First-principles data

At the DFT (r2SCAN) level, Sc₃PtCu₂(112̄0) in P3̄m1 shows a work function of 3.58 eV.

According to DFT (r2SCAN), the (111) surface of TaRu3 in Pm-3m has a work function of 4.72 eV.

According to DFT (r2SCAN), V₂B₃(151) in Cmcm has a work function of 4.25 eV.

According to DFT (r2SCAN), the (01-12) surface of AcHf2N3 in P-3m1 has a work function of 2.41 eV.

According to DFT (r2SCAN), Sc₃Mo₄(101̄4) in R3̄m has a work function of 3.24 eV.

According to DFT (r2SCAN), Sc₄Zn₃Ga(101̄0) in R3̄m has a work function of 3.60 eV.

At the DFT-PBEsol level, TiCrC₂(101̄4) in R3̄m (nonmagnetic calculation) shows a work function of 4.15 eV.

At the DFT-PBEsol level, Y₃RuGe₂(201) in Pnma shows a work function of 3.67 eV.

At the DFT (r2SCAN) level, Cu₂Al(310) in Cmcm shows a work function of 4.47 eV.

At the DFT (r2SCAN) level, the (221) surface of CoAl6 in Cmcm (no spin) shows a work function of 4.29 eV.

At the r²SCAN+rVV10 level, the (001) surface of KAu3In4 in P4/mmm shows a work function of 2.26 eV.

At the DFT (r2SCAN) level, Rh₆Sn₄B(101̄0) in P6₃/mmc shows a work function of 4.35 eV.

According to DFT (r2SCAN), IrSi(100) in P2₁3 has a work function of 4.68 eV. Experimentally, IrSi (Pnma) has a work function of 5.08 eV (photoemission in UHV).

At the r²SCAN+rVV10 level, the (102) surface of NaZnSb2 in Pmmn shows a work function of 4.51 eV.

At the DFT (r2SCAN) level, Ca₂Cd₅(010) in Ibam shows a work function of 3.35 eV.

According to r²SCAN+rVV10, Ba₄O₃(310) in Pm3̄m has a work function of 2.31 eV.

According to DFT (r2SCAN), the (102) surface of Cu3AsTe4 in I-42m has a work function of 5.13 eV.

At the DFT (r2SCAN) level, cubic Laves phase YRh₂(311) shows a work function of 3.77 eV.

At the DFT (r2SCAN) level, TiMo₃(112) in Immm shows a work function of 4.56 eV.

According to DFT (r2SCAN), Mg₅Cd₆(151) in Cmmm has a work function of 3.89 eV.

At the DFT (r2SCAN) level, BaAuSi(112̄0) in P6̄m2 shows a work function of 3.02 eV.

At the DFT (r2SCAN) level, Na₂ZnIn₃(101̄1) in R3̄m shows a work function of 3.23 eV.

At the DFT (r2SCAN) level, the (001) surface of Ta5GaSn2 in I4/mcm shows a work function of 3.94 eV.

At the DFT (r2SCAN) level, Co₂CuGe₂(211) in Pmma shows a work function of 4.72 eV.

At the DFT (r2SCAN) level, Li₂In₅(112) in C2/m shows a work function of 3.81 eV.

According to DFT (r2SCAN), Ta₄AlC₃(101̄2) in P6₃/mmc has a work function of 3.80 eV.

At the DFT (r2SCAN) level, NbW₂Mo₈(403̄) in C2/m shows a work function of 4.53 eV.

According to DFT (r2SCAN), ordered Ba₀.₇₅Ca₀.₂₅Si₂(101̄0) in R32 has a work function of 3.30 eV.

According to DFT (r2SCAN), Y₄ThN₅(112) in I4/mmm has a work function of 1.84 eV.

According to DFT (r2SCAN), the (111) surface of TiNi6Ga in P4/mmm has a work function of 4.37 eV.

According to DFT (r2SCAN), Nb₂C(011̄3) in P3̄m1 has a work function of 3.84 eV.

According to DFT-PBEsol, NaB₆(111) in Pm3̄m has a work function of 5.23 eV.